Crystal; Space group; Case; Method; Remark; Result; observed
Hf3Pd; Pm-3n; -; HSE06; -; DOS within ~0.2 eV of EF 0.831 states/eV per atom; -
Mo3Co2NiSi3; P3m1; +2% strain along the [1-100] axis, no transverse cell relaxation; r2SCAN; -; "DOS within ~0.2 eV of EF 0.529 states/eV per atom; energy relative to the unstrained structure 4.213 meV per atom; stress along the uniaxial loading direction (positive for tension) 4.742 GPa"; -
VFe2; I4/mmm; -; OFR2; doubtful; "DOS within ~0.2 eV of EF 0.570 states/eV per atom; average electron speed at the Fermi level 3.820 10⁵ m/s; degree of spin polarisation around EF 6.74 %; highest spin moment of any atom 2.137 Bohr magnetons"; -
Ga3AsSb2; Cm; -; PBEsol; -; DOS within ~0.2 eV of EF 0.374 states/eV per atom; -
MnFePdNi5; Amm2; -; r2SCAN; -; "DOS within ~0.2 eV of EF 0.463 states/eV per atom; degree of spin polarisation around EF -42.73 %; Voigt–Reuss–Hill shear modulus 94.16 GPa; VRH-averaged elastic modulus E 242.7 GPa; highest spin moment of any atom 3.750 Bohr magnetons; νH 0.289"; -
Ca3Cd2Ge4; C2/m; cell parameters taken from Ca3In2Ge4; WC; -; DOS within ~0.2 eV of EF 0.345 states/eV per atom; -
Co3CuNi4; Cm; +3% biaxial strain in (001), no Poisson relaxation; r2SCAN; -; "DOS within ~0.2 eV of EF 0.938 states/eV per atom; degree of spin polarisation around EF -69.05 %; highest spin moment of any atom 2.058 Bohr magnetons; energy relative to the unstrained structure 28.50 meV per atom; average in-plane stress (tensile positive) 13.00 GPa"; -
BaZrPd2Sb2; P-3m1; biaxial ε∥ = -3%, (0001) plane; HSE06; -; DOS within ~0.2 eV of EF 0.330 states/eV per atom; -
SrRh4P3; P4/mmm; sheared by +3.6% between the [110] and [001] axes; r2SCAN; -; "DOS within ~0.2 eV of EF 0.331 states/eV per atom; energy relative to the unstrained structure 2.777 meV per atom; shear stress component 1.537 GPa"; -
PtMo2Se4Te2; P3m1; -; LDA; -; DOS within ~0.2 eV of EF 0.328 states/eV per atom; -
Sc3As2Se; P-3m1; +1% uniaxial strain along [11-20]; r2SCAN; -; "DOS within ~0.2 eV of EF 0.285 states/eV per atom; energy relative to the unstrained structure 0.811 meV per atom; stress along the uniaxial loading direction (positive for tension) 1.357 GPa"; -
TiNi6Ga; P4/mmm; sheared by +1.8% between the [100] and [001] axes; PBEsol; -; "DOS within ~0.2 eV of EF 0.789 states/eV per atom; energy relative to the unstrained structure 1.556 meV per atom; shear stress component 2.497 GPa"; -
Ti4PbC2Se; P-6m2; cell parameters taken from Zr4PbC2Se; r²SCAN+SOC; -; DOS within ~0.2 eV of EF 0.549 states/eV per atom; -
ordered Mg0.25Cd0.75Se0.75Te0.25; Pmm2; cell parameters taken from MgPb3Se3Te; PBEsol; doubtful: a control may not isolate what it is meant to, or may not be quite as described; DOS within ~0.2 eV of EF 0.152 states/eV per atom; -
TaAu2Cu; P4/mmm; -; PBEsol+SOC; -; "DOS within ~0.2 eV of EF 0.517 states/eV per atom; average electron speed at the Fermi level 6.144 10⁵ m/s"; -
A15 V3Pt; Pm-3n; uniaxially strained by -1% along [111]; LDA; -; DOS within ~0.2 eV of EF 1.463 states/eV per atom; -
Pt2NiAl3; P-4m2; -; WC; -; DOS within ~0.2 eV of EF 0.509 states/eV per atom; -
Ti3HfCN3; P4/mmm; -; HSE06; -; DOS within ~0.2 eV of EF 0.294 states/eV per atom; -
Sc5FeAg4; P4/mmm; -; PBEsol; -; DOS within ~0.2 eV of EF 0.860 states/eV per atom; -
Ta2Co; I4/mcm; uniaxially strained by +0.8% along [001]; PBEsol; doubtful: the average over energy may be far from the value at the Fermi level itself, and can even change the other way; DOS within ~0.2 eV of EF 0.829 states/eV per atom; -
NpAsTe; P4/nmm; uniaxially strained by +2% along [001]; PBEsol; -; "DOS within ~0.2 eV of EF 2.571 states/eV per atom; degree of spin polarisation around EF 92.63 %; highest spin moment of any atom 3.420 Bohr magnetons; energy relative to the unstrained structure 1.733 meV per atom; stress along the uniaxial loading direction (positive for tension) 1.335 GPa"; -
ZrSi2; P6422; -; MS0; -; DOS within ~0.2 eV of EF 0.400 states/eV per atom; -
NiAs-type CoAs; -; -; rSCAN; -; "DOS within ~0.2 eV of EF 0.578 states/eV per atom; average electron speed at the Fermi level 5.198 10⁵ m/s"; -
V2RhPt; P4/mmm; -; SCAN+rVV10; -; "DOS within ~0.2 eV of EF 0.846 states/eV per atom; average electron speed at the Fermi level 4.168 10⁵ m/s"; -
VNb2S3Se3; P3m1; cell parameters taken from TaNb2S3Se3; r²SCAN+rVV10; -; "DOS within ~0.2 eV of EF 0.607 states/eV per atom; degree of spin polarisation around EF 30.88 %; highest spin moment of any atom 1.347 Bohr magnetons"; -
RuIrNi3Al5; P4mm; biaxial ε∥ = +2%, (001) plane; PBEsol; -; "DOS within ~0.2 eV of EF 0.397 states/eV per atom; average in-plane stress (tensile positive) 3.868 GPa"; -
ZnP2; R3m; biaxial ε∥ = +1%, (11-20) plane; HSE06; -; "DOS within ~0.2 eV of EF 0.272 states/eV per atom; average electron speed at the Fermi level 11.09 10⁵ m/s"; -
CsCl-type FeAl; -; uniaxially strained by -1% along [110]; LDA; -; "DOS within ~0.2 eV of EF 1.147 states/eV per atom; average electron speed at the Fermi level 3.116 10⁵ m/s; degree of spin polarisation around EF -62.35 %; highest spin moment of any atom 0.640 Bohr magnetons"; unstrained FeAl (Pm-3m): ordered moment 0 μB (for Fe)
RhCo3Ag3Cu; P-4m2; biaxial ε∥ = -2.25%, (110) plane; r2SCAN; -; "DOS within ~0.2 eV of EF 0.773 states/eV per atom; degree of spin polarisation around EF -66.97 %; highest spin moment of any atom 2.058 Bohr magnetons"; -
Ba2LuWO6; P4/mmm; -; PBEsol; -; "DOS within ~0.2 eV of EF 0.278 states/eV per atom; Voigt–Reuss–Hill shear modulus 86.52 GPa; VRH-averaged elastic modulus E 218.0 GPa; elastic modulus C11 309.3 GPa; elastic modulus C12 71.20 GPa; elastic modulus C13 73.80 GPa"; -
Mg4Sc5Ni; P4/mmm; uniaxially strained by -1% along [001]; vdW-DF-C09; -; "DOS within ~0.2 eV of EF 0.998 states/eV per atom; energy relative to the unstrained structure 0.232 meV per atom; stress along the uniaxial loading direction (positive for tension) -0.322 GPa"; -
CsCoS2; Immm; biaxial ε∥ = -0.75%, (100) plane; SOGGA; -; "DOS within ~0.2 eV of EF 0.842 states/eV per atom; degree of spin polarisation around EF -30.23 %; highest spin moment of any atom 0.684 Bohr magnetons"; -